First-principles data

[PET-OMat-S (machine-learned potential)] Ti2Ni2GeSi3 [Pm]: formation energy = -0.4 eV/atom
[GGA-PBE] IrCo5 [Amm2], at 6 GPa (remark: doubtful): density of states within about 0.2 eV of the Fermi level = 1.099 states/eV per atom
[r2SCAN meta-GGA] SiSn [C2/c, No. 15]: volume = 27 Å³/atom
[PBE+D3(BJ)] Hf3S4Se2 [P-3m1], +2.25% shear strain between [0001] and [1-100]: mean distance to the nearest neighbour = 2.582 Å, shortest distance from Se to its first shell of neighbours = 2.651 Å, longest distance from Se to its first shell of neighbours = 2.654 Å
[r²SCAN+rVV10] BiSb3Se3Te3 [R3m, No. 160]: calculated smallest direct gap = 0.316 eV
[GGA-PBEsol] Ti4MgZnS8 [F-43m, No. 216], keeping the Sc4MgZnS8 lattice (remark: doubtful): largest spin moment on one atom = 0.581 μB
[DFT-LDA] Zr3HfSe8 [Pmm2] (remark: doubtful: it includes the strain energy of another functional's geometry): formation energy = -1.3 eV/atom
[PET-OMat-S (machine-learned potential)] PtNiGeSi [Pm, No. 6], under 15 GPa pressure: volume = 13 Å³/atom
[PET-OMAD-S (machine-learned potential)] B4PAs2Sb [Pmm2, No. 25] (remark: without LO-TO splitting): highest zone-center phonon frequency = 743 cm-1
[rigid-ion Morse (force field)] MgSiO3 [R3c]: elastic constant C44 = 77.30 GPa, Poisson's ratio (Hill average) = 0.305, longitudinal speed of sound in a polycrystal = 9.422 km/s, transverse speed of sound in a polycrystal = 4.990 km/s, elastic Debye temperature = 801.4 K; vs experimental value: MgSiO3 (Pbca): Poisson's ratio 0.215 (295 K, Voigt-Reuss-Hill average of measured elastic constants); MgSiO3 (enstatite, Pbca): Debye temperature 731 K (from elastic constants, from room-temperature mean sound velocity); MgSiO3 (perovskite, Pnma): longitudinal speed of sound 10.94 km/s (298 K), transverse speed of sound 6.69 km/s (298 K, isotropic average)
[MACE-MPA-0 (machine-learned potential)] InGaScSb3 [I4mm, No. 107]: lowest optical phonon at the zone centre (negative if imaginary) = 29.20 cm⁻¹
[GGA-PBE] SbPbS2 [P6_3/mmc, No. 194]: volume = 29 Å³/atom
[GGA-PBEsol] gadolinium hexaboride [Pm-3m, No. 221], under 2.5 GPa pressure: lattice constant a = 4.070 Å, density = 5.471 g/cm³, mean distance to the nearest neighbour = 1.814 Å, mean distance from the Gd site to its 24 nearest neighbours = 2.989 Å; vs experimental value: GdB6 (CaB6 type, Pm-3m) at ambient pressure: a = 4.106 Å; GdB6 (cubic, Pm-3m) at ambient pressure: density 5.26 g/cm³
[GGA-PBEsol] AuAgGa2 [Fm-3m, No. 225]: volume = 17 Å³/atom
[PET-MAD-S 1.6+D3(BJ) (machine-learned potential)] copper monochloride [I4_1/amd, No. 141]: volume = 20 Å³/atom; vs experimental value: CuCl (P63mc): volume 21.25 Å³/atom (diffraction)
[DFT-LDA] GaBS2 [P-6m2, No. 187], +2.4% equibiaxial strain in (0001): volume = 17 Å³/atom
[LDA (VWN)] Ba2Ag2CSe [P-6m2, No. 187] (remark: doubtful): density of states within about 0.2 eV of the Fermi level = 0.102 states/eV per atom
[GGA-PBE] RuCo2NiSi8 [P4/mmm, No. 123], under 4 GPa pressure: density of states within about 0.4 eV of the Fermi level = 0.348 states/eV per atom
[optB88-vdW] hafnium silicon telluride, two-dimensional crystal, biaxially strained in plane by +2%: lowest optical phonon at the zone centre (negative if imaginary) = 42.55 cm⁻¹
[r²SCAN+rVV10] inverse perovskite La3InO: bulk modulus = 73 GPa
[rigid-ion Morse (force field)] Mn2ZrGeO6 [R3]: shear modulus (Hill average) = 96.77 GPa, Young's modulus (Hill average) = 248.9 GPa, elastic constant C11 = 331.3 GPa, elastic constant C12 = 125.1 GPa, elastic constant C13 = 136.2 GPa, elastic constant C33 = 291.2 GPa
[rigid-ion Morse (force field)] BaSr2Ge3O9 [P4/mmm, No. 123]: shear modulus (Hill average) = 103.9 GPa, Young's modulus (Hill average) = 264.9 GPa, elastic constant C11 = 272.1 GPa, elastic constant C12 = 161.3 GPa, elastic constant C13 = 157.7 GPa, elastic constant C33 = 266.4 GPa
[PET-OMat-S (machine-learned potential)] Mn3ZnTe4 [P-43m, No. 215]: longitudinal speed of sound in a polycrystal = 3.472 km/s, transverse speed of sound in a polycrystal = 1.670 km/s, elastic Debye temperature = 176.7 K
[r2SCAN meta-GGA] Sr2HfTiO6 [P4/mmm, No. 123]: mean electron effective mass = 0.69 m_e
[GGA-PBEsol] Pt2InBi [Pmn2_1, No. 31]: formation energy = -0.3 eV/atom
[r2SCAN meta-GGA] GeSi3 [P2/m], -2.4% biaxial strain in the (100) plane: lattice constant a = 6.766 Å, lattice constant b = 3.796 Å, lattice constant c = 6.564 Å, density = 3.265 g/cm³, mean distance to the nearest neighbour = 2.333 Å, shortest distance from Si to its first shell of neighbours = 2.325 Å
[rigid-ion Morse (force field)] MgZnO2 [P3m1, No. 156]: energy relative to the R3m structure = -22.06 meV/atom
[MEAM (force field)] bcc vanadium metal, under 1.5 GPa pressure: volume = 14 Å³/atom; vs experimental value: V (Im-3m) at ambient pressure: volume 13.89 Å³/atom (diffraction)
[SevenNet-0 (machine-learned potential)] Lu2HfSiO7 [Cm, No. 8] (remark: without LO-TO splitting): highest zone-center phonon frequency = 966 cm-1
[r2SCAN meta-GGA] TiSi3O8 [P3, No. 143]: volume = 17 Å³/atom
[rev-vdW-DF2] GeBiSbS4, two-dimensional crystal, uniaxial ΔL/L0 = +1% along the in-plane direction orthogonal to a shortest lattice vector: calculated band gap = 0.0 eV
[PET-OMAD-S (machine-learned potential)] W2TiVSe8 [Cmm2, No. 35]: lowest optical phonon at the zone centre (negative if imaginary) = 27.21 cm⁻¹